With Vashishta (force field), we obtain for wurtzite indium monophosphide (+1.6% [11̄00] uniaxial strain) a lowest optical phonon frequency at Γ (imaginary shown as negative) of 71.02 cm-1.
Calculations on perovskite RbMnF3 [Pm-3m] with GGA-PBEsol yield a density of 4.403 g/cm3, a mean nearest-neighbor separation of 2.278 Å, a cell length a of 4.207 Å and a mean Mn-site bond distance (CN = 6) of 2.103 Å. In experiments on it, the density is 4.31 g/cm³ and a = 4.25 Å.